| formula | space group | system | measured | theory | remark | workfunction [eV] |
|---|---|---|---|---|---|---|
| Co2FeSi | Fm-3m | (110) surface, 7.8 Å film | - | DFT-PBE | - | 4.83 |
| TaAs(110) | I4$_1$md, No. 109 | 4.9 Å film | - | hybrid DFT (HSE06) | - | 4.63 |
| CoAl$_3$(111) | Pm-3m, No. 221 | 13.0 Å film | - | DFT-PBE | - | 4.27 |
| dhcp Co | P63/mmc | (0001) surface, 4.0 Å film | Co (hcp, P63/mmc): work function 5.1 eV ((0001) face, 300 K, photoemission) | DFT (r2SCAN) | - | 5.03 |
| Y$_2$Mn$_2$AlSb(010) | Amm2, No. 38 | 3.9 Å film | - | DFT-PBEsol | - | 3.54 |
| 1T-TiSe$_2$ | - | nanosheet, 1 layer | - | DFT (LDA) | doubtful | 5.58 |
| VOCl | - | Se substituting for Cl in a sheet, 25% Se | - | DFT (r2SCAN) | doubtful | 5.64 |
| Cr3S4 | C2/m | (001) surface, 5.2 Å film | - | DFT-PBEsol | not the ground state | 5.41 |
| NbO$_2$ | P6$_3$/mmc, No. 194 | nanosheet, 1 layer | - | DFT (LDA) | - | 7.39 |
| rhombohedral Bi | R-3m | (10-11) surface, 11.3 Å film | Bi (R-3m): work function 4.22 eV (relatively uncertain, photoemission) | DFT-PBE | doubtful | 4.29 |
| NiCu$_5$ | - | thin film exposing the (010) face, about 11 Å thick | - | PW91 | - | 4.67 |
| Ni$_2$AsI(11-20) | P-6m2, No. 187 | 7.5 Å film | - | DFT-PBE | - | 4.61 |
| Ti | - | thin film exposing the (0001) face, about 12 Å thick, with In for the outermost Ti | - | DFT-PBEsol | - | 4.22 |
| epsilon-TaN(10-10) | P-62m, No. 189 | 7.5 Å film | TaN (phase not stated): work function 4.3 eV (film, approximate, gate metal) | DFT-PBEsol | - | 4.40 |
| C54 TiGe2 | Fddd | (100) surface, 3.8 Å film | - | WC | - | 4.15 |
| FeB | - | thin film exposing the (010) face, about 7 Å thick, with Co for the outermost Fe | - | WC | - | 5.10 |
| ZrWC$_2$ | - | thin film exposing the (11-20) face, about 9 Å thick (on the ordered crystal's own axes) | - | PW91 | - | 3.85 |
| L12 AgPt3 | Pm-3m | (111) surface, 4.5 Å film | - | RPBE | - | 5.10 |
| NbC(110) | F-43m, No. 216 | 5.1 Å film | NbC (Fm-3m): work function 4.02 eV (298 K) | DFT (LDA) | - | 4.28 |
| WSSe | P3m1 | sheet, 4 layers | - | PBE+D3(BJ) | doubtful | 4.45 |
| Pt | Fm-3m | (110) surface, 9.7 Å film | work function 5.4 eV ((110) face) | DFT (r2SCAN) | - | 5.23 |
| hcp Al | P63/mmc | (11-20) surface, 9.9 Å film | Al (fcc, Fm-3m): work function 4.2 eV (photoelectric) | SCAN | - | 4.15 |
| TiNiGeV(100) | Pmn2$_1$, No. 31 | 8.4 Å film | - | DFT-PBEsol | doubtful | 4.53 |
| AgCuAl2 | P4mm | (110) surface, 4.0 Å film | - | DFT-PBEsol | - | 4.40 |
| delta-WN | P-6m2 | (11-20) surface, 4.3 Å film | WN (phase not stated): work function 5 eV | DFT-PBE | - | 4.41 |
| V$_2$N(110) | I4$_1$/amd, No. 141 | 7.0 Å film | - | DFT-PBE | - | 3.55 |
| NbMoS$_2$Se$_2$ | Pm, No. 6 | nanosheet, 2 layers | - | DFT (r2SCAN) | - | 5.86 |
| CuBiOTe(100) | P4/nmm, No. 129 | 4.0 Å film | - | DFT-PBEsol | - | 3.78 |
| pyrite-type PtP2 | Pa-3 | (001) surface, 8.6 Å film | - | DFT (LDA) | - | 5.49 |
| RuRh$_5$(100) | C2/m, No. 12 | 17.0 Å film | - | DFT-PBEsol | - | 5.11 |
| CuGa$_2$SiN$_4$(11-20) | P-6m2, No. 187 | 4.8 Å film | - | DFT-PBE | - | 5.25 |
| WMoC(001) | P2$_1$/c, No. 14 | 6.0 Å film | - | DFT-PBEsol | - | 4.35 |